DFT results

## Zr2CN in R-3m, no. 166
rSCAN results
volume: 13 Å³/atom

## rock-salt CaO in Fm-3m, no. 225, at 3 GPa
PBE+D3 results
remark: doubtful; without LO-TO splitting
highest phonon wavenumber at q = 0 (without LO–TO splitting): 279 cm⁻¹
measured: CaO (Fm-3m) at ambient pressure: highest zone-centre phonon = 295 cm⁻¹ (infrared dielectric response)

## NiCu4 in R-3m, +2.4% uniaxial strain along [0001]
DFT (PBEsol) results
calculated VBM–CBM gap: 0.0 eV
measured: unstrained Cu0.8Ni0.2 (alloy): band gap = 0 eV (metallic, no gap)

## ordered K0.5Rb1.5NiO2 in Amm2, no. 38, -2.4% biaxial strain in the (001) plane
WC results
remark: doubtful: it includes the strain energy of another functional's geometry
strain energy Es: -7.698 meV/atom

## VW2MoS8 in P3m1, no. 156, at 2 GPa
rSCAN results
calculated VBM–CBM gap: 0.0 eV

## InGaO3 in R32, no. 155, -1.5% biaxial strain in the (0001) plane
PET-OMat-S (machine-learned potential) results
volume: 11 Å³/atom
measured: unstrained InGaO3 (P63/mmc): volume = 11.42 Å³/atom (diffraction)

## Lu in P63/mmc
DFT (PBEsol) results
remark: without LO-TO splitting
highest phonon wavenumber at q = 0 (without LO–TO splitting): 127 cm⁻¹

## ordered GeS0.125Se0.875 in Pm, no. 6, +1.2% uniaxial strain along [010]
rev-vdW-DF2 results
d_max from Se to its first coordination shell: 2.621 angstrom
mean strain normal to the load axis: -0.521 %

## ordered AlSe0.5S0.5 in R3m, no. 160
PBE+D3(BJ) results
volume: 23 Å³/atom

## HfSnS4 in P-3m1, no. 164, +2.4% biaxial strain in the (0001) plane, other dimensions held
PET-OMat-S+D3(BJ) (machine-learned potential) results
strain energy Es: 13.34 meV/atom
average in-plane stress (tensile positive): 3.747 GPa

## zinc-blende SnC in F-43m, no. 216, at 8 GPa
GW (G0W0@PBE) results
calculated VBM–CBM gap: 1.4 eV

## ordered Hf0.5Ti0.5O in R-3m, no. 166, at 5 GPa
DFT (PBEsol) results
lattice constant a: 2.873 angstrom
c: 17.18 angstrom
crystallographic density Dx: 10.47 g/cm³
mean nearest-neighbor separation: 2.159 angstrom
shortest Ti–X distance (X in the first shell): 2.125 angstrom
d_max from Ti to its first coordination shell: 2.125 angstrom

## MnPd4 in I4/mmm, no. 139
DFT (PBE) results
density of states within about 0.2 eV of the Fermi energy: 1.156 states/eV per atom
spin polarization near EF: 19.43 %
largest on-site spin moment: 3.826 Bohr magnetons

## NbNiGe2Si2 in F222, no. 22
DFT (PBEsol) results
volume: 14 Å³/atom

## Li2PdO2 in Immm, no. 71
HSEsol results
calculated min. direct gap: 3.639 eV

## Ag5CuSn2 in Pmm2, no. 25, -1% biaxial strain in the (100) plane
DFT (PBEsol) results
calculated VBM–CBM gap: 0.0 eV